Computed values

Formula, Space group, Case, Theory, Volume [Å³/atom], experimental value
δ-Ni2Al3, -, -, GGA-PBE, 14, -
IrLaP, I41md, biaxially strained by -2.25% in the (110) plane, r²SCAN, 20, -
PtRuIr2Si8, Pmm2, -, r²SCAN, 15, -
Ti4CN3, C2/m, biaxially strained by +2.25% in the (001) plane, GGA-PBEsol, 10, -
Mg10GeBi, C2, under 4.5 GPa pressure, MACE-MPA-0 (machine-learned potential), 21, -
In3PSb2, P3m1, -, r²SCAN, 32, -
Ba3AsSb, Pm-3m, -, SevenNet-0 (machine-learned potential), 49, -
Ge2Bi2Te5, Cm, biaxially strained by +3% in the (010) plane, GGA-PBE, 35, -
In2GeSiO7, Cm, -1.5% biaxial strain in the (001) plane, PET-MAD-S 1.6+D3(BJ) (machine-learned potential), 12, -
SnNbSe2Te2, P2/m, biaxially strained by -3% in the (001) plane, rev-vdW-DF2, 27, -
GaScLa2O6, Fm-3m, under 20 GPa pressure, MACE-MPA-0 (machine-learned potential), 12, -
Rb3GdB2O6, Pnnm, -, PBE+U, 17, -
Sn2Cu3Ag3, Pm, -, LDA, 16, -
SnCuMg, F-43m, -, r²SCAN, 20, volume = 20.09 Å³/atom (diffraction)
zinc germanium nitride, R-3m, -, GGA-PBEsol, 9, ZnGeN2 (Pna21): volume = 11.40 Å³/atom (diffraction)
ReMoS2Te2, P-6m2, -, optB88-vdW, 23, -